Calculated properties

| formula | symmetry | method | V/N [A^3/atom] | lab value |
|---|---|---|---|---|
| YMgInGa | Pmmm, #47 | r²SCAN | 22.1 | - |
| ScNiIrSi$_{3}$ | I4/mmm, #139 | r²SCAN | 15.0 | - |
| Zr$_{3}$CSe$_{3}$ | P2$_{1}$/m, #11 | r²SCAN | 20.0 | - |
| Ti6NbGa5 | Immm | r²SCAN | 15.9 | - |
| SrAg$_{2}$ | Imma, #74 | r²SCAN | 25.5 | volume = 25.57 Å³/atom (diffraction) |
| Ti$_{3}$Ir$_{2}$In$_{3}$ | P-62m, #189 | r²SCAN | 17.7 | - |
| NaCoPO4 | Pnma | r2SCAN+U | 10.8 | NaCoPO4 (P21/c): volume = 13.75 Å³/atom (150 K, diffraction) |
| Sc$_{2}$ZrOs$_{3}$Si$_{3}$ | Amm2, #38 | r²SCAN | 15.5 | - |
| SrPt3O4 | Pm-3n | r²SCAN | 12.7 | - |
| Pd3BiSb2 | Cmcm | r²SCAN | 21.3 | - |
| ordered La$_{2}$Sn$_{0.5}$Si$_{0.5}$ | P2$_{1}$/m, #11 | r²SCAN | 31.3 | - |
| Pb$_{2}$MnAlO$_{2}$(BO$_{3}$)$_{2}$ | P2$_{1}$/c, #14 | r2SCAN+U | 12.1 | - |